Q: What does r²SCAN give for tetragonal CoNi<sub>9</sub>Pt<sub>2</sub> in P4/mmm?
A: The site moments (Co) is 2.10 μB and the site moments (Pt) is 0.33 μB.

Task: estimate the r²SCAN result for orthorhombic Sr<sub>3</sub>Sn<sub>2</sub>Ge<sub>2</sub> in Immm.
Answer: colour CIELAB (L*) 66, colour CIELAB (a*) 0.00, colour CIELAB (b*) -12 and colour CIELAB (C*) 12

In experiments on HgTe (F-43m), the band gap is 0 eV (a semimetal, at an unstated temperature) and the band gap is 0.0 eV (300 K).
Task: estimate the HSE06 result for cinnabar-type mercury telluride.
Answer: calculated least direct gap 1.19 eV, calculated band gap with spin-orbit coupling 0.91 eV and calculated least direct gap with spin-orbit coupling 0.95 eV

Q: What does r²SCAN give for trigonal Cs<sub>3</sub>AmSb<sub>2</sub>O<sub>6</sub> in P-3m1?
A: The net magnetic moment is 0.50 μB per atom.

Q: What does r2SCAN+U give for rhombohedral Cu<sub>2</sub>Ti<sub>3</sub>Nb(PO<sub>4</sub>)<sub>6</sub> in R3?
A: The nearest neighbours (P–O) is 1.50 Å, the nearest neighbours (Ti–O) is 1.90 Å, the nearest neighbours (Nb–O) is 1.95 Å and the nearest neighbours (Cu–O) is 2.27 Å.

Task: estimate the r²SCAN result for monoclinic Ca<sub>4</sub>NiZn in C2/c.
Answer: electrons per atom (filled shells, Ni 3d) 9.2, band centre from the Fermi level (filled shells, Ni 3d) -1.54 eV, electrons per atom (filled shells, Zn 3d) 10 and band centre from the Fermi level (filled shells, Zn 3d) -7.25 eV

Q: What does r2SCAN+rVV10 give for Cs2LiPa2Se6 in C2/m?
A: The field gradient Vzz (Cs) is -11.8 ×10²¹ V/m², the field gradient's asymmetry (Cs) is 0.13, the quadrupole coupling size (Cs) is 0.976 MHz, the highest NQR line (Cs) is 0.209 MHz, the field gradient Vzz (Li) is 0.022 ×10²¹ V/m² and the field gradient's asymmetry (Li) is 0.04.

Task: estimate the r2SCAN+rVV10 result for triclinic Cs<sub>4</sub>NiP<sub>2</sub>S<sub>8</sub> in P-1.
Answer: volume 29.6 Å³ per atom

Task: estimate the r²SCAN result for Fe2Rh3Al in Cmmm.
Answer: reflectance (450 nm) 54 %, reflectance (550 nm) 54 %, reflectance (633 nm) 55 % and reflectance (650 nm) 55 %

Task: estimate the r2SCAN+rVV10 result for tetragonal BaMgBr<sub>4</sub> in I4<sub>1</sub>/a.
Answer: electron density of states mass 0.34 m_e, effective density of conduction states at 300 K 4.9e+18 per cm³, distance to the next conduction band 0.64 eV, hole mass 3.2 m_e, hole density of states mass 6.5 m_e and effective density of valence states at 300 K 4.2e+20 per cm³

Task: estimate the r²SCAN result for TiCoRuSn in F-43m.
Answer: states at the Fermi level 0.37 per eV per atom

Q: What does r2SCAN+U shifted to the HSE06 gap give for monoclinic Na<sub>3</sub>Cr<sub>2</sub>VO<sub>6</sub> in C2/m?
A: The refractive index at 589 nm (nearly perpendicular to the ab plane) is 1.87, the refractive index at 589 nm (at 5° from a) is 2.03 and the refractive index at 589 nm (along b) is 2.07.

Q: What does r²SCAN give for orthorhombic Pt<sub>3</sub>AgZn<sub>4</sub> in Pmmm?
A: The states at the Fermi level is 0.25 per eV per atom.

Task: estimate the r2SCAN+rVV10 result for monoclinic bismuth thiophosphate in P2<sub>1</sub>/c.
Answer: mean Bader charge (Bi) 1.44 e, mean Bader charge (P) 1.55 e and mean Bader charge (S) -0.75 e

Q: What does r2SCAN+rVV10 give for rhombohedral Tl<sub>4</sub>Nd<sub>3</sub>DyS<sub>8</sub> in R-3m?
A: The mean electron effective mass is 0.94 electron masses.

Task: estimate the r²SCAN result for LaRuPtGe2 in P4/nmm.
Answer: states at the Fermi level 0.42 per eV per atom